Calculated properties

formula  symmetry  system  method  remark  result  experiment
rock-salt sodium bromide  -  uniaxial strain ε = +2% along [110]  rSCAN  -  mh* (harmonic average over directions) 1.067 m_e  -
YNbO4  F-43m  -  DFT-PBEsol  -  static dielectric constant κ 4  -
GeSi10C  P3m1, #156  -0.75% (11-20) biaxial strain  DFT-r2SCAN  without LO-TO splitting  maximum zone-center phonon frequency (no LO-TO splitting) 746 cm-1  -
omega-molybdenum  -  -  DFT-r2SCAN  -  calculated density 9.992 g/cc; ⟨dNN⟩ 2.539 angstrom; a 4.664 angstrom; unit cell dimension c 2.539 angstrom; first-shell ⟨d⟩ at the Mo site 2.857 angstrom  Mo (cubic, Im-3m): density = 10.2 g/cm³
WC-type molybdenum mononitride  P-6m2, #187  -  WC  -  electronic density of states near the Fermi level (within about 0.2 eV) 0.545 states/eV per atom; average Fermi velocity 6.253 10⁵ m/s  -
Cs2ZnTiTe4  I-42m  -  r2SCAN+SOC  doubtful  mh* (harmonic average over directions) 1.440 m_e  -
1T-TaSe2  P-3m1  +1.6% uniaxial strain along [11-20], other dimensions held  r2SCAN+D3(BJ)  without LO-TO splitting  maximum zone-center phonon frequency (no LO-TO splitting) 265 cm-1  -
NbTiN2  Pmc21  -  DFT-r2SCAN  -  electronic density of states near the Fermi level (within about 0.2 eV) 0.581 states/eV per atom  -
Li2TiO3  Cmmm  -  WC  without LO-TO splitting  maximum zone-center phonon frequency (no LO-TO splitting) 651 cm-1  -
LaCo2B2  I4/mmm  at 6 GPa  optB88-vdW  -  calculated band gap 0.0 eV  LaCo2B2 (I4/mmm) at ambient pressure: band gap = 0 eV (metallic, no gap)
AgInS2 (silver indium sulfide)  C2/m, #12  -  DFT-PBEsol  doubtful: it relaxed to a cell whose proportions differ from the given one's by over 8%  static dielectric constant κ 11  -
TaVPt6  Cmmm, #65  -  DFT-PBEsol  -  enthalpy of mixing ΔH_mix from the I4/mmm end members VPt3 and TaPt3 4.533 meV/atom; Poisson's ratio νH in the Hill approximation 0.307; aggregate compressional wave velocity VP 4.820 km s⁻¹; S-wave velocity of the polycrystalline material 2.542 km s⁻¹; elastic Debye temperature θD 343.7 K  -
InGaS2Se  Cmc21  -  DFT (LDA)  doubtful: it includes the strain energy of another functional's geometry  ΔHf -0.7 eV atom⁻¹  -
AlB2-type niobium diboride  P6/mmm, #191  -  DFT-r2SCAN  -  phonon-limited in-plane resistivity ρab at 300 K 9.963 μΩ-cm; phonon contribution to the c-axis resistivity at 300 K 9.888 μΩ-cm; electron-phonon coupling constant λ 0.801; mean free path le of conduction electrons at 300 K 6.649 nm  resistivity = 32 μΩ cm (hexagonal), resistivity = 12 μΩ cm (295 K, handbook value), electron–phonon coupling constant = 0.36 (polycrystal, by McMillan's formula, McMillan formula from calorimetric Tc and Debye temperature)
Sr3GaPO3  P6_3/mmc, #194  -  SevenNet-0 (machine-learned potential)  -  ΔHf -1.9 eV atom⁻¹  -
Rb2WOCl5  I4mm, #107  -  PET-OMat-S (machine-learned potential)  -  lowest Γ-point phonon frequency excluding acoustic modes (imaginary reported as negative) -32.93 cm-1  -